Simulation summary

With r2SCAN+rVV10, we obtain for Sr2H3Cl in P-3m1 a net spin moment of 0.00 μB per atom. With r2SCANh, we obtain for Mg3AlN3 in R3m a net spin moment of 0.00 μB per atom. Calculations on Ba3Fe2RhO9 in P63mc with r2SCANh yield a net spin moment of 0.00 μB per atom. With DFT-PBE, we obtain for EuRu2P2 in I4/mmm a net spin moment of 1.37 μB per atom. With r2SCAN+D4, we obtain for ordered PBr0.5Cl3.5 in P21 a net spin moment of 0.00 μB per atom. Calculations on LiMnF3 in Pnna with DFT-PBE yield a net spin moment of 0.00 μB per atom. Calculations on Na2CoSiO4 in I-4 with r2SCAN+U yield a net spin moment of 0.00 μB per atom. Calculations on NbVO4 in P212121 with HSE06+D3 yield a net spin moment of 0.33 μB per atom. With DFT-r2SCAN, we obtain for Cs2ZrI6 in Fm-3m a net spin moment of 0.00 μB per atom. Calculations on CsTlSiO4 in Cc with DFT-PBE yield a net spin moment of 0.00 μB per atom. Calculations on Sr2PdH2O2 in I4/mmm with DFT-r2SCAN yield a net spin moment of 0.00 μB per atom. With DFT-HSE06, we obtain for RbLuHf2O6 in P-3m1 a net spin moment of 0.00 μB per atom. Calculations on Al3BO6 in P31m with DFT-r2SCAN yield a net spin moment of 0.00 μB per atom. With DFT-r2SCAN, we obtain for TlNbS3 in Cmc21 a net spin moment of 0.00 μB per atom. With DFT-HSE06, we obtain for LaAgTiO4 in P4/nmm a net spin moment of 0.00 μB per atom. Calculations on MgS2 in I4/mcm with DFT-r2SCAN yield a net spin moment of 0.00 μB per atom. With DFT-PBE, we obtain for UPTe in I4/mmm a net spin moment of 0.00 μB per atom. Measurements on it find a saturation moment per atom of 0.4567 μB (5 K, spontaneous moment from easy-axis magnetisation). With DFT-r2SCAN, we obtain for Li2Rh4Sn3 in R-3m a net spin moment of 0.00 μB per atom. With DFT-r2SCAN, we obtain for Th2Ge in I4/mcm a net spin moment of 0.00 μB per atom. Calculations on Ti2MoCu in P4/mmm with DFT-PBE yield a net spin moment of 0.00 μB per atom. Calculations on ZrCo2Be in Fm-3m with DFT-PBE yield a net spin moment of 0.00 μB per atom. Calculations on BaMgGeSe4 in Ama2 with r2SCAN+rVV10 yield a net spin moment of 0.00 μB per atom. Calculations on Mg2Pd4HgBi in P4/mmm with DFT-r2SCAN yield a net spin moment of 0.00 μB per atom. With DFT-r2SCAN, we obtain for KAlSi3O8 in P3 a net spin moment of 0.00 μB per atom.